Calculated properties

We ran PBEsol on YSc2AlN4 (Cm) (Cm order with 54% unlike pairs) and found that its cell parameter a is 10.44 Å, its unit-cell parameter b is 3.152 Å, its unit-cell edge length c is 5.580 Å, its density is 4.792 g cm⁻³ and its mean nearest-neighbour distance is 2.148 Å. We ran PBE on CdZn₃SeSTe₂ (Cm) and found that its cell parameter a is 8.529 Å, its unit-cell parameter b is 8.470 Å, its unit-cell edge length c is 5.983 Å, its density is 5.185 g cm⁻³, its mean nearest-neighbour distance is 2.513 Å and its conventional unit cell angle β is 90.18 °. When Ti₃SiO₈ (P2/m) ((001) plane strained biaxially by -1.2%) is calculated with PBEsol, the cell parameter a is 4.437 Å, the unit-cell parameter b is 2.838 Å, the unit-cell edge length c is 9.177 Å, the density is 4.305 g cm⁻³, the mean nearest-neighbour distance is 1.861 Å and the shortest Ti nearest-neighbour distance is 1.895 Å. We ran PBEsol on W₂RuAl₅ (P4/mmm) and found that its cell parameter a is 3.797 Å, its unit-cell edge length c is 8.184 Å, its density is 8.494 g cm⁻³ and its mean nearest-neighbour distance is 2.685 Å. When Bi₂Sb₂S₃Se₃ (R3m) (+0.5% strain applied along the [11̄00] axis) is calculated with PBE+D3(BJ), the cell parameter a is 4.029 Å, the unit-cell edge length c is 55.49 Å, the density is 6.373 g cm⁻³, the mean nearest-neighbour distance is 2.785 Å, the shortest S nearest-neighbour distance is 2.684 Å and the distance from sulfur to the furthest atom in its first coordination sphere is 2.737 Å. We ran PBEsol on HfZr3O8 (Pm) (+1.2% biaxial strain in the (001) plane) and found that its cell parameter a is 5.442 Å, its unit-cell parameter b is 3.452 Å, its unit-cell edge length c is 7.550 Å, its density is 6.792 g cm⁻³, its mean nearest-neighbour distance is 2.079 Å and its shortest Zr nearest-neighbour distance is 2.049 Å. When a freestanding sheet of TiSn₂S₆ is calculated with PBE, the cell parameter a is 3.603 Å, the unit-cell parameter b is 18.97 Å, the mean nearest-neighbour distance is 2.516 Å and the thickness between the outermost atoms is 2.970 Å. In the lab, Zr3Au (Pm-3n) shows a = 5.482 Å (A15). When A15 Zr₃Au is calculated with PBEsol, the cell parameter a is 5.450 Å, the density is 9.655 g cm⁻³ and the mean nearest-neighbour distance is 2.805 Å. When Li₆TiV₂F₁₈ (C2) is calculated with PBE+U, the cell parameter a is 14.78 Å, the unit-cell parameter b is 8.794 Å, the unit-cell edge length c is 4.725 Å and the conventional unit cell angle β is 90.90 °. We ran r²SCAN on Ta₂NbV₃N₆ (P6̄) ((0001) plane strained biaxially by +2%) and found that its cell parameter a is 5.170 Å, its unit-cell edge length c is 5.614 Å, its density is 8.840 g cm⁻³, its mean nearest-neighbour distance is 2.008 Å, its shortest Ta nearest-neighbour distance is 2.148 Å and its distance from tantalum to the furthest atom in its first coordination sphere is 2.150 Å. We ran PBE on TiTaSiGe (Pmn21) and found that its cell parameter a is 3.491 Å, its unit-cell parameter b is 7.770 Å, its unit-cell edge length c is 4.772 Å, its density is 8.455 g cm⁻³ and its mean nearest-neighbour distance is 2.598 Å. When InAl₂GaPAs₃ (Pm) ((001) plane strained biaxially by +1.5%) is calculated with PBEsol, the cell parameter a is 5.781 Å, the unit-cell parameter b is 4.099 Å, the unit-cell edge length c is 8.045 Å, the density is 4.305 g cm⁻³, the mean nearest-neighbour distance is 2.447 Å and the shortest P nearest-neighbour distance is 2.373 Å. We ran PBEsol on OsTcO6 (P4/mmm) (+1% uniaxial strain along [001]) and found that its cell parameter a is 5.273 Å, its unit-cell edge length c is 3.763 Å, its density is 6.097 g cm⁻³, its mean nearest-neighbour distance is 1.868 Å, its shortest Tc nearest-neighbour distance is 1.866 Å and its distance from technetium to the furthest atom in its first coordination sphere is 1.882 Å. When Ru₂Cl₅Br (Amm2) ((001) plane strained biaxially by -1.5%) is calculated with PBE+D3(BJ), the cell parameter a is 5.569 Å, the unit-cell parameter b is 10.37 Å, the unit-cell edge length c is 6.256 Å, the density is 4.221 g cm⁻³, the mean nearest-neighbour distance is 2.368 Å and the shortest Br nearest-neighbour distance is 2.481 Å. We ran PBEsol on CoPt₃Ni₂ (C2/m) ((001) plane strained biaxially by -0.75%) and found that its cell parameter a is 8.487 Å, its unit-cell parameter b is 2.654 Å, its unit-cell edge length c is 7.526 Å, its density is 16.32 g cm⁻³, its mean nearest-neighbour distance is 2.583 Å and its shortest Pt nearest-neighbour distance is 2.575 Å. We ran r²SCAN on InGaAl2P4 (Pm) (+1.5% uniaxial strain along [010]) and found that its cell parameter a is 6.449 Å, its unit-cell parameter b is 3.983 Å, its unit-cell edge length c is 13.57 Å, its density is 3.454 g cm⁻³, its mean nearest-neighbour distance is 2.384 Å and its shortest P nearest-neighbour distance is 2.352 Å. Experiment gives Al2O3 (Pna21) a = 4.844, b = 8.33, c = 8.955 Å (diffraction, on the paper's own axes) and a density of 3.72 g/cm³ (κ). We ran r²SCAN on Al₂O₃ (Pna2₁) and found that its cell parameter a is 4.836 Å, its unit-cell parameter b is 8.310 Å, its unit-cell edge length c is 8.938 Å, its density is 3.771 g cm⁻³, its mean nearest-neighbour distance is 1.797 Å and its shortest O nearest-neighbour distance is 1.741 Å. When Al₃AsSb₂ (P3m1) ((112̄0) plane strained biaxially by +3%) is calculated with PBE, the cell parameter a is 4.374 Å, the unit-cell edge length c is 10.82 Å, the density is 3.785 g cm⁻³, the mean nearest-neighbour distance is 2.618 Å, the shortest Sb nearest-neighbour distance is 2.680 Å and the distance from antimony to the furthest atom in its first coordination sphere is 2.756 Å. We ran r²SCAN on Cd₃Zn₅S₈ (P3m1) (+1% strain applied along the [11̄00] axis) and found that its cell parameter a is 3.944 Å, its unit-cell edge length c is 26.01 Å, its density is 4.394 g cm⁻³, its mean nearest-neighbour distance is 2.387 Å, its shortest Zn nearest-neighbour distance is 2.324 Å and its distance from zinc to the furthest atom in its first coordination sphere is 2.391 Å. When PbGe₅C₂ (P3m1) is calculated with rev-vdW-DF2, the cell parameter a is 3.537 Å, the unit-cell edge length c is 27.92 Å, the density is 6.525 g cm⁻³, the mean nearest-neighbour distance is 2.205 Å, the shortest C nearest-neighbour distance is 1.979 Å and the distance from carbon to the furthest atom in its first coordination sphere is 2.230 Å. We ran PBE on Er₂Fe₅Pb (Cmcm) and found that its cell parameter a is 4.165 Å, its unit-cell parameter b is 15.60 Å and its unit-cell edge length c is 8.764 Å. Experiment gives ZrO2 (cubic, Fm-3m) at ambient pressure a = 5.09 Å (high-temperature phase) and a density of 5.9 g/cm³ (stabilised with CaO). When cubic ZrO2 (Fm-3m) (at 4 GPa) is calculated with PBE, the cell parameter a is 5.088 Å, the density is 6.214 g cm⁻³, the mean nearest-neighbour distance is 2.203 Å, the shortest Zr nearest-neighbour distance is 2.203 Å, the distance from zirconium to the furthest atom in its first coordination sphere is 2.203 Å and the relative change in volume ΔV/V0 is -1.622 %. We ran PBE on YAl₅N₆ (P3m1) ((112̄0) plane strained biaxially by +4.5%) and found that its cell parameter a is 3.315 Å, its unit-cell edge length c is 16.44 Å, its density is 3.383 g cm⁻³, its mean nearest-neighbour distance is 1.978 Å, its shortest Y nearest-neighbour distance is 2.151 Å and its distance from yttrium to the furthest atom in its first coordination sphere is 2.456 Å. We ran PBE on a freestanding sheet of PTeAsSe₂ (uniaxial ΔL/L0 = +6% along the in-plane direction orthogonal to a shortest lattice vector) and found that its cell parameter a is 3.764 Å, its unit-cell parameter b is 10.51 Å, its mean nearest-neighbour distance is 2.496 Å, its thickness between the outermost atoms is 5.452 Å, its shortest Te nearest-neighbour distance is 2.623 Å and its distance from tellurium to the furthest atom in its first coordination sphere is 2.803 Å.